crystal & symmetry & system & method & remark & result & observed \\
\hline
barium dysprosium oxide (Ba$_3$Dy$_4$O$_9$) & R32 & - & r²SCAN & - & volume per atom 17.0 A^3/atom & Ba3Dy4O9 (R3): volume = 17.13 Å³/atom (diffraction) \\
Sb4Te5Se & P2/m & - & r2SCAN+rVV10 & - & modulus of elasticity in shear 20 GPa; Young's modulus E 49 GPa & - \\
gadolinium rhodium boride (GdRh$_3$B$_2$) & P6/mmm & - & r2SCAN+rVV10 & - & volume per atom 13.0 A^3/atom & volume = 13.11 Å³/atom (diffraction) \\
lead magnesium cadmium sulfide (PbMg$_8$Cd$_{15}$S$_{24}$) & P1 & - & r2SCANh & - & volume per atom 24.7 A^3/atom & - \\
ScZr$_3$ intermetallic & P6$_3$/mmc & - & LDA & - & volume per atom 21.7 A^3/atom & - \\
AgMg2AlS4 & I-42m & neutral S vacancy & r2SCAN+rVV10 & - & total magnetic moment difference (cell with one vacancy minus perfect cell) 0.00 Bohr magnetons & - \\
indium tin telluride (In$_2$SnTe) & I$\bar{4}$2d & start: HSE06 & GW (G0W0 from HSE06) & - & calculated VBM–CBM gap 0.23 eV & - \\
zirconium nitride (Zr$_4$N) & Cmce & - & r²SCAN & - & density ρ 6.44 g/cc; energy relative to the most stable decomposition products -2 meV per atom; E$_{coh}$ 6.34 eV per atom; electronic density of states at the Fermi level N(E$_F$) 0.55 per eV per atom & - \\
RhAsTe & P2$_1$3 & (100) surface & r2SCAN+rVV10 & - & ionization potential 4.97 eV & - \\
zinc gallium aluminum selenide (ZnGaAlSe$_4$) & I$\bar{4}$ & - & r²SCAN & - & bulk modulus 45 GPa & - \\
erbium manganese oxide (ErMn$_2$O$_5$) & Pbam & - & HSE06 & 4f moments left out & maximum local magnetic moment 3.25 Bohr magnetons; μ$_{0M}$ 0.00 T; energy gain of the FM state over the most stable alternative spin configuration -16 meV per magnetic atom & ErMn2O5 (phase not stated): ordered moment = 6.9 μB (for Er, 1.5 K, sinusoidal order, neutron diffraction) \\
Ca4Co3O10 & P21/c & - & r²SCAN & - & calculated VBM–CBM gap 0.25 eV & - \\
cobalt niobium oxide (CoNb$_2$O$_6$) & P4$_2$/mnm & - & HSE06 & - & calculated E$_g$^dir 3.09 eV; calculated band gap in the presence of spin-orbit coupling 3.04 eV & - \\
HgZn11Mo12O48 & C2 & - & r2SCANh & - & calculated band gap in the presence of spin-orbit coupling 3.17 eV; density ρ 5.95 g/cc; energy relative to the most stable decomposition products 12 meV per atom & - \\
Cu2BeSnTe4 & I-4 & neutral Te vacancy & HSE06 & - & total magnetic moment difference (cell with one vacancy minus perfect cell) 0.00 Bohr magnetons & - \\
(010) SrYCuTe₃ surface & Cmcm & - & the study of adsorption in HSE06+D4 (starting from r2SCAN's structures) & - & energy of adsorption of CO from the D4-corrected HSE06 hybrid functional -0.41 eV & - \\
palladium platinum tin sulfide (PdPt$_8$Sn$_7$S$_8$) & P1 & - & r²SCAN & - & density ρ 9.88 g/cc; energy relative to the most stable decomposition products 95 meV per atom; E$_{coh}$ 4.54 eV per atom & - \\
Au(NO$_2$)(NO$_3$)$_4$ & P2$_1$/c & - & HSE06+D3 & - & calculated E$_g$^dir 3.86 eV; calculated band gap in the presence of spin-orbit coupling 3.83 eV; density ρ 3.12 g/cc; energy relative to the most stable decomposition products -26 meV per atom & - \\
In$_{16}$Te$_8$Se$_{15}$S & Cm & - & HSEsol & - & calculated VBM–CBM gap 2.20 eV & - \\
lanthanum zinc palladium oxide (La$_2$ZnPdO$_6$) & P2$_1$/c & - & HSE06 & - & net magnetization 0.00 Bohr magnetons per atom & - \\
UN & Fm-3m & - & PBEsol & - & volume per atom 13.9 A^3/atom & volume = 14.56 Å³/atom (diffraction) \\
Ti$_2$MoPb intermetallic & P4/mmm & (001) surface & r2SCAN+rVV10 & - & E$_{vac}$ − E$_F$ 4.45 eV & - \\
cubic PbHfO$_3$ & Pm$\bar{3}$m & (100) surface & r²SCAN & - & ionization potential 5.48 eV & - \\
Pd$_3$Ga intermetallic & Pm$\bar{3}$m & - & r²SCAN & - & net magnetization 0.00 Bohr magnetons per atom & - \\
SrNi2Pt3 & P6/mmm & (20-21) surface & r²SCAN & - & E$_{vac}$ − E$_F$ 3.87 eV & - \\
V$_3$GeN & Cmcm & - & PBEsol & - & bulk modulus 216 GPa & - \\
barium indium tungsten oxide (Ba$_3$In$_2$WO$_9$) & P$\bar{3}$m1 & (10$\bar{1}$0) surface & the study of adsorption in HSE06+D4 (starting from r2SCAN's structures) & - & HSE06-D4 E$_{ad}$ of H -1.068 eV & - \\
AlB2-type YB$_2$ & P6/mmm & (21$\bar{3}$1) surface & r2SCAN+rVV10 & - & E$_{surf}$ 2.22 J/m² & - \\
manganese nitride (MnN) & F$\bar{4}$3m & - & r²SCAN & - & formation energy -0.44 eV per atom & - \\
anti-bixbyite Be$_3$P$_2$ & - & treated as non-magnetic & r²SCAN & - & volume per atom 13.2 A^3/atom & - \\
sodium magnesium oxide (Na$_6$MgO$_4$) & P6$_3$mc & - & HSE06 & - & calculated E$_g$^dir 3.75 eV & - \\
Mg3V2O8 & Cmce & - & r2SCAN+rVV10 & - & density ρ 3.55 g/cc; energy relative to the most stable decomposition products -30 meV per atom; E$_{coh}$ 5.81 eV per atom & density = 3.473 g/cm³ (orthorhombic, calculated from X-ray cell) \\